First-principles data

Within DFT-PBEsol, CuTaS3 [Pnma] (+1% biaxial strain in the (001) plane) is found to have a cell volume per atom of 19.3 Å³/atom. Experiment gives unstrained CuTaS3 (Pnma) a volume of 19.80 Å³/atom (diffraction).
ordered Mg0.4Zn0.6O [I-4m2] (at 12 GPa) was studied in PET-OMat-S (machine-learned potential), where its cell volume per atom equals 11.3 Å³/atom.